Computed values

[DFT (LDA)] tin(IV) oxide (SnO2) (R32, no. 155): bulk modulus = 26 GPa [experiment: SnO2 (P42/mnm): bulk modulus 203 GPa (polycrystal, 293 K, adiabatic)]
[DFT (LDA)] ZnMg3O4 (C2/c, no. 15): formation energy = -2.81 eV per atom
[DFT-PBE] Fe2YB2 (I4/mmm, no. 139), -4.5% biaxial strain in the (100) plane: net magnetic moment = 0.26 μB per atom
[DFT-PBE] NiAuSi4 (P4/mmm), at 6 GPa (remark: doubtful): density of states within about 0.2 eV of the Fermi level = 0.364 states/eV per atom
[GW (G0W0@PBEsol)] TiPtSi (F-43m), +0.5% uniaxial strain along [001]: calculated smallest direct gap = 2.276 eV
[rev-vdW-DF2] distrontium nitride (Sr2N) (R-3m, no. 166), on the lattice of Ba2N: density of states within about 0.2 eV of the Fermi level = 0.326 states/eV per atom, mean Fermi velocity = 4.908 10⁵ m/s
[PBE+D2] ZB gallium monoarsenide: volume = 22.3 Å³ per atom [experiment: volume 22.59 Å³/atom (diffraction)]
[PET-OMat-S (machine-learned potential)] In3GaZn2O8 (R-3m, no. 166), +1.2% biaxial strain in the (0001) plane: energy relative to the unstrained cell = 2.871 meV/atom, mean in-plane stress, positive in tension = 2.927 GPa
[DFT (r2SCAN)] Li3ScF2Cl4 (I4/mmm): density = 1.629 g/cm³, mean distance to the nearest neighbour = 2.164 Å, lattice constant a = 8.284 Å, lattice constant c = 7.293 Å, mean distance from the Li site to its first shell of neighbours = 2.287 Å
[rev-vdW-DF2] Ge2Au2Te5 (P-3m1, no. 164): volume = 26.6 Å³ per atom
[PET-OMat-S (machine-learned potential)] Hf3SiNb2N6 (P-3m1), +1.5% uniaxial strain along [11-20]: volume = 11.0 Å³ per atom
[DFT-PBEsol] Mg5SeTe4 (R3m, no. 160): formation energy = -0.89 eV per atom